Calculated properties

crystal; space group; system; functional; remark; result; lab value
B2NSb; No. 187; using the B2NAs cell parameters; rVV10; doubtful; "single-crystal elastic constant C11 202.9 GPa; single-crystal elastic constant C12 746.8 GPa; single-crystal elastic constant C13 29.12 GPa; single-crystal elastic constant C33 32.24 GPa; single-crystal elastic constant C44 -20.37 GPa"; -
anatase-type zirconia; -; -; SevenNet-0+D3(BJ) (machine-learned potential); without LO-TO splitting; highest phonon wavenumber at q = 0 (without LO–TO splitting) 598 1/cm; ZrO2 (monoclinic, P21/c): highest zone-centre phonon 757 cm⁻¹ (highest Raman-active mode, Raman spectroscopy)
Li6CdO4 (lithium cadmium oxide); No. 137; -; PBE; -; Debye temperature (elastic) 482.2 K; -
In2PAs; No. 115; (001) plane strained biaxially by +2.25%; LDA; -; frequency of the lowest Γ-point optical mode (negative values denote imaginary frequencies) 58.51 1/cm; -
W3MoTe8 (tungsten molybdenum telluride); No. 25; (010) in-plane biaxial strain of +3%, no out-of-plane cell relaxation; rev-vdW-DF2; -; "average nearest-neighbor distance 2.756 Å; shortest Mo–X distance (X in the first shell) 2.755 Å; first-shell Mo bond distance (max.) 2.758 Å"; -
BaPbZr2O6 (barium lead zirconium oxide); No. 99; -; PBEsol; doubtful; reciprocal of the direction-averaged inverse hole effective mass 1.779 m_e; -
V4Co7Ge6 (vanadium cobalt germanide); No. 229; -; MACE-MPA-0 (machine-learned potential); -; E_f -0.21 eV atom⁻¹; -
In2BiSbTe4; No. 12; -; PET-MAD-S 1.6 (machine-learned potential); -; "shear modulus (VRH average) 15.49 GPa; Hill Young's modulus EH 39.85 GPa; Poisson's ratio (Voigt–Reuss–Hill average) 0.287; polycrystalline longitudinal sound velocity 2.780 km s⁻¹; vt (polycrystal) 1.520 km s⁻¹; Debye temperature (elastic) 157.1 K"; -
Ca2BiNbO6 (calcium bismuth niobium oxide); No. 38; -; r²SCAN+rVV10; doubtful; reciprocal of the direction-averaged inverse hole effective mass 1.515 m_e; -
Th2Zn; I4/mcm; -; PBEsol; -; average volume per atom 25.7 Å³/atom; volume 27.15 Å³/atom (diffraction)
ScZnSi (scandium zinc silicide); No. 187; -; PBEsol; -; density of electronic states g(E) within roughly 0.4 eV on either side of the Fermi level 0.405 states/eV per atom; -
MgCdTe2; P-4m2; -; PBE; -; "density ρ 4.606 g/cm³; average nearest-neighbor distance 2.830 Å; length of lattice vector a 4.650 Å; unit cell dimension c 6.536 Å; average nearest-neighbor distance at the 4-coordinate Mg site 2.818 Å"; -
InGa2PSb2; P3m1; on the lattice of InGa2PAs2; PBE+D3(BJ); -; density of electronic states g(E) within roughly 0.2 eV on either side of the Fermi level 0.104 states/eV per atom; -
rutile (titanium dioxide); -; -; PBEsol; doubtful; frequency of the lowest Γ-point optical mode (negative values denote imaginary frequencies) 82.80 1/cm; -
MnFeP2Te6; -; freestanding sheet; HSE06; -; net spin moment 0.50 μB per atom; -
Ga2AlSbAs2; P3m1; -; PET-MAD-S 1.6 (machine-learned potential); without LO-TO splitting; highest phonon wavenumber at q = 0 (without LO–TO splitting) 362 1/cm; -
InB4N5; No. 160; -; PBEsol; -; density of electronic states g(E) within roughly 0.2 eV on either side of the Fermi level 0.203 states/eV per atom; -
SnO; -; sheet; r2SCAN; -; reciprocal of the direction-averaged inverse hole effective mass 1.074 m_e; -
PbHg2SeTe2; No. 44; -; PET-OMAD-S (machine-learned potential); -; E_f -0.15 eV atom⁻¹; -
ZrHfO4; Pmmn; -; revTPSS; -; calculated bandgap energy 4.35 eV; -
GeSn5C2; R3m; -; PET-MAD-S 1.6 (machine-learned potential); -; "single-crystal elastic constant C11 88.78 GPa; single-crystal elastic constant C12 45.09 GPa; single-crystal elastic constant C13 44.75 GPa; single-crystal elastic constant C33 108.8 GPa; single-crystal elastic constant C44 -9.48 GPa"; -
EuZrGeO5; No. 2; -; PBE+U; -; calculated lowest unoccupied minus highest occupied band energy on the Brillouin-zone sampling grid (can exceed the band gap, 0 if smaller than 0.1 eV) 1.15 eV; -
Mg3Al2N4 (magnesium aluminum nitride); No. 15; +2.4% strain along [100], no Poisson relaxation; r²SCAN0; -; calculated bandgap energy 5.12 eV; -
β-gallium oxide; -; +1% [010] uniaxial strain; HSE06@PBE; -; calculated bandgap energy 3.61 eV; unstrained Ga2O3 (monoclinic, C2/m): band gap 4.9 eV
SrBiO2Cl; No. 63; -; LDA; -; "density ρ 6.491 g/cm³; average nearest-neighbor distance 2.428 Å; length of lattice vector a 5.615 Å; unit cell dimension b 12.00 Å; unit cell dimension c 5.528 Å; average nearest-neighbor distance at the 4-coordinate Sr site 2.427 Å"; a = 5.711, b = 12.408, c = 5.589 Å (powder X-ray diffraction, on the paper's own axes)
Cd3Ga intermetallic; No. 166; -; PBE; doubtful; "average nearest-neighbor distance 2.956 Å; length of lattice vector a 3.319 Å; unit cell dimension c 27.49 Å"; -
HfZrS3Se; No. 156; +2% [0001] uniaxial strain; r²SCAN+rVV10; -; "reciprocal of the direction-averaged inverse hole effective mass 0.330 m_e; elastic strain energy 0.806 meV/atom; applied uniaxial stress (σ > 0 for tension) 0.610 GPa"; -
PtCu4Al5; C2/m; -; PET-OMat-S (machine-learned potential); -; frequency of the lowest Γ-point optical mode (negative values denote imaginary frequencies) 89.06 1/cm; -
RbNaPtI6 (rubidium sodium platinum iodide); No. 216; -; PBEsol; -; average volume per atom 37.3 Å³/atom; -
monoclinic LiYO2; -; (001) plane strained biaxially by +2.4%; vdW-DF-cx; -; calculated bandgap energy 4.05 eV; -
4H-zinc sulfide; -; -; B3LYP; -; calculated direct gap Eg,dir 3.732 eV; band gap 3.85 eV (4H)
Sn3SiO8; No. 148; (0001) plane strained biaxially by +2.4%; HSE06@PBE; -; calculated direct gap Eg,dir 2.603 eV; -